Calculated properties

YCuTe₂ [P3m1] | r2SCAN meta-GGA | computed energy band gap 0.83 eV [experiment: YCuTe2 (low-temperature trigonal, P-3m1): band gap = 0.6 eV (ceramic)]